When cubic Li-Ru-Ga compound LiRuGa₂ in Fm3̄m is calculated with GGA-PBEsol, the volume is 13.4 Å³ per atom. Experiment gives it a volume of 14.03 Å³/atom (diffraction). When monoclinic As1 Cs1 H2 O4 in P2₁ is calculated with GGA-PBE, the volume is 17.0 Å³ per atom. Experiment gives As1 Cs1 H2 O4 (Fdd2) a volume of 15.72 Å³/atom (diffraction). When rhombohedral Ge3 N8 Zr3 in R3 (-2% biaxial strain in the (0001) plane) is calculated with PET-MAD-S 1.6 (machine-learned potential), the volume is 12.2 Å³ per atom. When monoclinic Al2 As3 Ga1 In1 Sb1 in Pm is calculated with GGA-PBEsol, the volume is 25.6 Å³ per atom.